[MS2] A15 IrCr3: spin moment per Cr atom = 1.40 Bohr magnetons
[HSE06+D3] CrSb2 (chromium diantimonide) [Pnnm] (remark: D3 may have made this false): spin moment per Cr atom = 3.28 Bohr magnetons; vs observed: ordered moment 1.9 μB (orthorhombic marcasite, for Cr, neutron diffraction)
[BLYP] Cr2O3 [R-3c]: spin moment per Cr atom = 2.27 Bohr magnetons; vs observed: ordered moment 2.76 μB (corundum, for Cr, extrapolated to 0 K)
[vdW-DF2] delafossite copper(I) chromite: spin moment per Cr atom = 2.40 Bohr magnetons; vs observed: ordered moment 2.8 μB (for Cr, give or take 0.2, the largest moment of an elliptical helix, at 5 K, by neutron diffraction, on a single crystal)
[AM05] cadmium thiochromite thiospinel: spin moment per Cr atom = 2.68 Bohr magnetons; vs observed: ordered moment 3 μB (normal cubic spinel, single crystal, for Cr, 2 K, SQUID magnetometry)
[r2SCAN] Cr23C6 [Fm-3m]: spin moment per Cr atom = 2.40 Bohr magnetons
[r2SCAN+rVV10] Cr3Si [Pm-3n]: spin moment per Cr atom = 0.86 Bohr magnetons
[LDA] rutile chromium(IV) oxide: spin moment per Cr atom = 1.64 Bohr magnetons
[LDA] Cr2K3P3S12 [P21/c] (remark: it relaxed far from the starting structure): spin moment per Cr atom = 2.40 Bohr magnetons
[r2SCAN] CrCl2 [Pnnm]: spin moment per Cr atom = 3.40 Bohr magnetons; vs observed: ordered moment 3.86 μB (distorted rutile, for Cr)
[PBEsol] clinopyroxene CrLiGe2O6 [P21/c]: spin moment per Cr atom = 2.27 Bohr magnetons; vs observed: ordered moment 2.33 μB (monoclinic pyroxene, low-temperature, powder, for Cr, neutron diffraction)
[vdW-DF3-opt2] W5Si3-type Cr5Si3: spin moment per Cr atom = 0.00 Bohr magnetons, spin moment per Si atom = 0.00 Bohr magnetons
[rVV10] CrOCl (chromium(III) oxide chloride) [Pmmn]: spin moment per Cr atom = 2.35 Bohr magnetons
[r2SCAN] CrP4 (chromium tetraphosphide) [C2/c]: spin moment per Cr atom = 1.49 Bohr magnetons
[rVV10] CrF3 (chromic fluoride) [R-3c]: spin moment per Cr atom = 2.31 Bohr magnetons; vs observed: ordered moment 3 μB (rhombohedral VF3 type, for Cr, neutron diffraction)
[RPBE] Cr3B4 [Immm]: spin moment per Cr atom = 0.00 Bohr magnetons
[r2SCANh] orthorhombic chromium monoboride: spin moment per Cr atom = 1.07 Bohr magnetons
[rev-vdW-DF2] Cr [Im-3m]: spin moment per Cr atom = 0.76 Bohr magnetons; vs observed: ordered moment 0.6 μB (bcc, for Cr, antiferromagnetic)
[PBE+D3] CrS (chromous sulfide) [C2/c] (remark: D3 may have made this false): spin moment per Cr atom = 3.03 Bohr magnetons; vs observed: ordered moment 3.4 μB (monoclinic, for Cr, neutron diffraction)
[r2SCAN+U] Cr2Sr3O8 [R-3m]: spin moment per Cr atom = 0.78 Bohr magnetons
[PBE] Cr2SiO4 (chromous orthosilicate) [Fddd]: spin moment per Cr atom = 2.63 Bohr magnetons
[RPBE] delafossite CrPdO2: spin moment per Cr atom = 2.29 Bohr magnetons; vs observed: ordered moment 2.2 μB (delafossite, single crystal, for Cr, 2 K, single-crystal neutron diffraction)
[BLYP] CaTi2O4-type magnesium chromite: spin moment per Cr atom = 2.30 Bohr magnetons; vs observed: MgCr2O4 (I41/amd): ordered moment 1.63 μB (for Cr, neutron powder diffraction)
[r2SCAN+D3] pseudo-hollandite Cr5TlSe8 (remark: D3 may have made this false): spin moment per Cr atom = 2.92 Bohr magnetons